{"formula": "Ba4 Ge1 S7 Se1 Sn1", "sg": "#1", "xc": "vdW-DF3-opt1", "volume per atom [A^3/atom]": 28.2}
{"formula": "In1 Mg6 Sn1", "sg": "#187", "xc": "MACE-MPA-0 (machine-learned potential)", "volume per atom [A^3/atom]": 22.8}
{"formula": "Sc5YN6", "sg": "P2/m", "xc": "DFT-PBEsol", "volume per atom [A^3/atom]": 11.7}
{"formula": "In1 Se1 Tl1", "sg": "#11", "xc": "hybrid DFT (HSE06)", "volume per atom [A^3/atom]": 31.5}
{"formula": "Li1 Pt1 Sc1 Si1", "sg": "#216", "case": "(001) in-plane biaxial strain of +2%", "xc": "WC", "volume per atom [A^3/atom]": 14.9}
{"formula": "CaPdAg4", "sg": "F-43m", "case": "-0.5% biaxial strain in the (111) plane", "xc": "SCAN+rVV10", "volume per atom [A^3/atom]": 18.6}
{"formula": "Mo4SiGe", "sg": "I422", "xc": "HISS", "volume per atom [A^3/atom]": 14.5}
{"formula": "Mg2Cd3Se3Te2", "sg": "R3m", "case": "-2.4% uniaxial strain along [0001]", "xc": "DFT-PBEsol", "volume per atom [A^3/atom]": 29.5}
{"formula": "Zn2GeSiAs4", "sg": "I-4", "xc": "DFT-PBEsol", "volume per atom [A^3/atom]": 21.8}
{"formula": "S2 Te2 Ti1 W1", "sg": "#187", "xc": "rVV10", "volume per atom [A^3/atom]": 22.7}
{"formula": "Ba1 In2", "sg": "#194", "xc": "r2SCAN+SOC", "volume per atom [A^3/atom]": 33.1}
{"formula": "L10 NiFe", "sg": "#123", "case": "-1.5% axial strain in the [100] direction", "xc": "EAM (force field)", "volume per atom [A^3/atom]": 10.3, "measured": "unstrained NiFe (P4/mmm): volume 11.49 Å³/atom (diffraction)"}
{"formula": "Ge2 Si3 Sn1", "sg": "#119", "xc": "DFT (r2SCAN)", "volume per atom [A^3/atom]": 23.1}
{"formula": "In2 Ni1 Pd1 Ti2 Zn2", "sg": "#115", "xc": "hybrid DFT (HSE06)", "volume per atom [A^3/atom]": 15.8}
{"formula": "Fe1 Li1 O6 Zr2", "sg": "#146", "xc": "hybrid DFT (HSE06)", "volume per atom [A^3/atom]": 11.5}
{"formula": "Cd6Zn2SSe7", "sg": "P3m1", "case": "+1.5% biaxial strain in the (0001) plane", "xc": "DFT (r2SCAN)", "volume per atom [A^3/atom]": 27.3}
{"formula": "Au2 Ba1 Mg1 Sn1", "sg": "#119", "xc": "hybrid DFT (HSE06)", "volume per atom [A^3/atom]": 25.7}
{"formula": "C1 N1 V1 W3", "sg": "#44", "case": "(010) in-plane biaxial strain of -3%", "xc": "DFT (r2SCAN)", "volume per atom [A^3/atom]": 11.2}
{"formula": "defect stannite ZnIn2Se4", "xc": "DFT (r2SCAN)", "volume per atom [A^3/atom]": 27.6, "measured": "ZnIn2Se4 (I-4): volume 26.60 Å³/atom (diffraction)"}
{"formula": "Au1 Cu1 Ga1 In1 Te4", "sg": "#82", "xc": "hybrid DFT (HSE06)", "volume per atom [A^3/atom]": 30.2}
{"formula": "Se6 Ti2 Zr1", "sg": "#148", "case": "(0001) in-plane biaxial strain of +3%", "xc": "rVV10", "volume per atom [A^3/atom]": 24.6}
{"formula": "Mg1 O1 Sc2 Zr1", "sg": "#123", "xc": "MS2", "volume per atom [A^3/atom]": 17.9}
{"formula": "Cu3 In1 O2", "sg": "#166", "case": "at a pressure of 5 GPa", "xc": "DFT-PBEsol", "volume per atom [A^3/atom]": 14.3}
{"formula": "Cd1 Hg2 S3", "sg": "#36", "xc": "DFT-PBEsol", "volume per atom [A^3/atom]": 25.1}